Calculated properties

1. U2N2S [P-3m1, no. 164]: DFT (r2SCAN) largest local spin moment inside an integration sphere 1.51 μ_B [observed: ordered moment = 1.3 μB (for U, 4.2 K)]
2. CrTeS4 [P2/m, no. 10]: r2SCAN+rVV10 largest local spin moment inside an integration sphere 2.54 μ_B
3. MnPtHfO6 [P4_2nm, no. 102]: r2SCAN+U largest local spin moment inside an integration sphere 2.63 μ_B, altermagnetic stabilisation energy, min E_other − min EAM -5.1 meV per magnetic atom
4. LiFeP2O7 [P21]: r2SCAN+U largest local spin moment inside an integration sphere 4.05 μ_B, average spin splitting within 1 eV below the valence band maximum 0.017 eV, average spin splitting in the lowest 1 eV of unoccupied states 0.002 eV, altermagnetic stabilisation energy, min E_other − min EAM 3.4 meV per magnetic atom [observed: ordered moment = 4.6 μB (for Fe, at 1.5 K)]
5. Ti3NbO8 [Cmc2_1, no. 36]: r2SCAN+U largest local spin moment inside an integration sphere 0.28 μ_B, average spin splitting within 1 eV below the valence band maximum 0.004 eV, average spin splitting in the lowest 1 eV of unoccupied states 0.012 eV, altermagnetic stabilisation energy, min E_other − min EAM 0.2 meV per magnetic atom
6. Ti12MoSn3 [Pmmm, no. 47]: DFT (r2SCAN) largest local spin moment inside an integration sphere 0.68 μ_B
7. KMnInI4 [P2_1/m, no. 11]: r2SCAN+U+rVV10 largest local spin moment inside an integration sphere 4.49 μ_B
8. Sc2Fe2C3 [C2/m, no. 12]: DFT (r2SCAN) largest local spin moment inside an integration sphere 1.52 μ_B
9. Li4Fe3TeO12 [P2]: r2SCAN+U largest local spin moment inside an integration sphere 3.28 μ_B
10. Mg2MnO4 [Cmmm]: r2SCAN+U largest local spin moment inside an integration sphere 2.66 μ_B
11. MnCoB2 [Pmn21]: DFT (r2SCAN) largest local spin moment inside an integration sphere 2.23 μ_B
12. Ti2V [Cmmm, no. 65]: DFT (r2SCAN) largest local spin moment inside an integration sphere 1.99 μ_B